Calculations on a 2D slab of GeSb₂Se₄ with DFT (LDA) (remark: doubtful) yield an E_vac − EF of 5.84 eV.

Calculations on ordered Zr₀.₂Ti₀.₈N in R3̄m (biaxial ε∥ = +1.6%, (0001) plane) with DFT (LDA) yield a V/N of 9.8 Å3/atom.

Calculations on open-framework elemental silicon (Si24) with Tersoff (force field) yield a transverse acoustic velocity vT in polycrystalline form of 4.138 km s⁻¹ and a Debye characteristic temperature from elastic data of 491.8 K. Measurements on Si (Fd-3m) find a transverse speed of sound of 5.35 km/s (298 K, isotropic average from elastic moduli) and a Debye temperature of 640 K (bulk value).

With DFT-r2SCAN, we obtain for wolframite-type nickel tungsten oxide (ε_[100] = +2%, uniaxial) (remark: not the ground state) a V/N of 10.7 Å3/atom. In the lab, unstrained NiWO4 (P2/c) shows a volume of 10.65 Å³/atom (diffraction).

Calculations on MgO₈Sn₇ in R3m with rev-vdW-DF2 yield a heat of formation of -1.44 eV per atom.

With PBE+D3, we obtain for rhombohedral elemental antimony (biaxial ε∥ = +2.4%, (0001) plane) (remark: doubtful: the k-mesh, or the interpolation on it, may be too coarse) an electronic DOS in a window of about ±0.2 eV centered on the Fermi energy of 0.065 states/eV per atom.

Calculations on HfO₆Pb₂Zr in P4/mmm (at 5 GPa) with SevenNet-l3i5 (machine-learned potential) yield a V/N of 14.2 Å3/atom.

Calculations on Nb₂O₈TaV in P2/m with BLYP yield an electronic DOS in a window of about ±0.4 eV centered on the Fermi energy of 0.450 states/eV per atom, a spin polarization P close to the Fermi level of 33.61 % and a maximum local spin moment of 1.740 μ_B.

Calculations on ordered Ta₀.₅Nb₀.₅P in C2 with LAK yield a calculated E_gap of 0.00 eV.

With MACE-MPA-0 (machine-learned potential), we obtain for As₄LaSr₂Ta in C2/m a GH of 34.45 GPa, a Young's modulus E in the Hill approximation of 86.51 GPa, a Poisson's ratio νH in the Hill approximation of 0.256, a vL (polycrystal) of 4.121 km s⁻¹, a transverse acoustic velocity vT in polycrystalline form of 2.362 km s⁻¹ and a Debye characteristic temperature from elastic data of 261.3 K.

Calculations on ordered AlSe₀.₅S₀.₅ in P6̄m2 with DFT-PBEsol yield a calculated Eg^dir of 2.240 eV.

Calculations on Cd₅MgS₃Se₃ in P3m1 with DFT-r2SCAN yield a K0 of 55 GPa.

Calculations on trigermanium tetranitride in P31c (biaxial ε∥ = +2%, (0001) plane) with DFT-r2SCAN yield a lattice parameter a of 8.386 Å, a unit-cell edge length c of 5.876 Å, a calculated density of 5.085 g/cc, a ⟨dNN⟩ of 1.846 Å, a d_min(Ge–first shell) of 1.837 Å and a longest Ge bond length in the first coordination shell of 1.866 Å. Experimentally, unstrained Ge3N4 (α, P31c) has a = 8.196, c = 5.93 Å and a density of 5.25 g/cm³.

Calculations on BeCl2 in P-3m1 with rev-vdW-DF2 yield a heat of formation of -1.37 eV per atom. In experiments on BeCl2 (α), the formation enthalpy is -490.4 kJ/mol (298 K).

With PET-OMat-S (machine-learned potential), we obtain for Co₂Fe₄NiPt in C2/m a heat of formation of -0.04 eV per atom.

With PET-OMAD-S (machine-learned potential), we obtain for orthorhombic PtSi in Pnma a V/N of 14.9 Å3/atom. When PtSi (Pnma) is measured, the volume is 14.79 Å³/atom (diffraction).

Calculations on CoPtSi₂ in Pmn2₁ with DFT-PBE yield a V/N of 13.6 Å3/atom.

Calculations on CoGa₂Mn in P4/mmm with DFT-PBE yield a net magnetic moment μ of 0.57 μ_B/atom. Experiment gives CoGa2Mn (Fm-3m) a saturation moment per atom of 0.335 μB (5 K, magnetometry).

With DFT-PBEsol, we obtain for ZrTiO4 in P-4m2 (at 12 GPa) a calculated E_gap of 2.39 eV. In experiments on ZrTiO4 (alloy, Pbcn) at ambient pressure, the band gap is 3.65 eV (diffuse reflectance at room temperature).

Calculations on Au₂Eu₂In in P4/mbm with PBE+U yield a heat of formation of -0.69 eV per atom.

Calculations on As₃CsCu₄ in P4/mmm with DFT-PBE yield a heat of formation of -0.10 eV per atom.

With DFT-PBE, we obtain for CaGa₄O₇ in C2/c a d_min(Ca–first shell) of 2.321 Å and a longest Ca bond length in the first coordination shell of 2.357 Å.

Calculations on CN₂V₂W in Pm (keeping the Ta₂WCN₂ lattice) with WC yield an electronic DOS in a window of about ±0.2 eV centered on the Fermi energy of 0.376 states/eV per atom.

With DFT-r2SCAN, we obtain for Ca₃CdO₄ in Cmmm (ε_[100] = -1%, uniaxial) an E_strained − E_unstrained of 0.848 meV atom⁻¹ and a longitudinal stress in uniaxial tension (+) or compression (−) of -1.819 GPa.

Calculations on As₃Sb in Pm with DFT-PBEsol yield an average distance from the As site to its 6 nearest neighbors of 2.880 Å.

With SCAN, we obtain for CHfN₂Zr₂ in I4/mmm (remark: doubtful: it includes the strain energy of another functional's geometry) a heat of formation of -1.74 eV per atom.

Calculations on zinc blende magnesium monoxide with DFT-HSE06 yield a calculated E_gap of 5.22 eV. In experiments on MgO (Fm-3m), the band gap is 7.8 eV (direct).

Calculations on ordered Mg₀.₂₅Cd₀.₇₅O in P3m1 (ε_[0001] = -0.5%, uniaxial) with DFT (LDA) yield a V/N of 14.7 Å3/atom.

Calculations on Li3SbO4 in I4/mmm (+2.4% biaxial strain in the (001) plane) with DFT-r2SCAN yield a calculated Eg^dir of 2.701 eV.

Calculations on a sheet of VNbS4 (+4% biaxial strain in its plane) with DFT-HSE06 yield a maximum local spin moment of 1.443 μ_B.

Calculations on MoN₂Ta in P6̄m2 with PET-OMAD-S (machine-learned potential) yield a C44 of 160.3 GPa, a Poisson's ratio νH in the Hill approximation of 0.277, a vL (polycrystal) of 6.756 km s⁻¹, a transverse acoustic velocity vT in polycrystalline form of 3.754 km s⁻¹ and a Debye characteristic temperature from elastic data of 572.7 K.

Calculations on a 2D slab of gallium monoselenide (biaxial in-plane strain ε = +1.6%) with DFT-PBEsol yield an E_strained − E_unstrained of 4.016 meV atom⁻¹ and an average in-plane stress (tensile positive) of 1.401 N/m.